Cu₃BrI₂ [Cm, #8], Cm order
functional: GFN1-xTB (tight binding)
me*: 0.21 m_0

Zn₆Se₅Te [P3m1, #156]
functional: r2SCAN meta-GGA
me*: 0.13 m_0

La2YAlO6 [C2/m]
functional: r²SCAN+rVV10
me*: 1.15 m_0

ordered Ge₀.₅Si₀.₅O₂ [P2₁2₁2, #18]
functional: r²SCAN+rVV10
me*: 0.35 m_0

Ge5SiN8 [I-4]
functional: DFT (PBEsol)
me*: 0.25 m_0

platinum disulfide (PtS₂), isolated sheet
functional: r2SCAN meta-GGA
me*: 0.40 m_0

lithium iodide (LiI) [P6₃/mmc, #194]
functional: DFT (PBE)
me*: 0.30 m_0

MgZr₂O₅ [Cmcm, #63]
functional: TPSS
me*: 1.54 m_0

γ-copper(I) bromide, +2% biaxial strain in the (111) plane, other dimensions held
functional: r2SCAN meta-GGA
me*: 0.19 m_0
observed: unstrained CuBr (F-43m): electron mass = 0.21 m_e (quoted handbook value)

SnSSe [P2/m, #10]
functional: PBE+D3(BJ)
remark: doubtful
me*: 0.41 m_0

selenium (Se) [P3₁21, #152]
functional: DFT (PBEsol)
me*: 0.08 m_0

Y3TaO7 [Cmmm], on the lattice of La3TaO7
functional: DFT (PBE)
remark: doubtful
me*: 0.70 m_0

Ba₂ZrTiO₆ [P4/mmm, #123]
functional: RPBE
me*: 0.65 m_0

HfSiC₂ [R3m, #160], +3% biaxial strain in the (0001) plane
functional: DFT (PBEsol)
remark: doubtful
me*: 0.88 m_0

ScPb₂TaO₆ [P4/mmm, #123]
functional: DFT (PBEsol)
remark: doubtful
me*: 0.44 m_0

ordered ZrS₁.₂₅Se₀.₇₅, isolated sheet, +3.2% biaxial strain in its plane
functional: DFT-LDA
remark: doubtful
me*: 0.53 m_0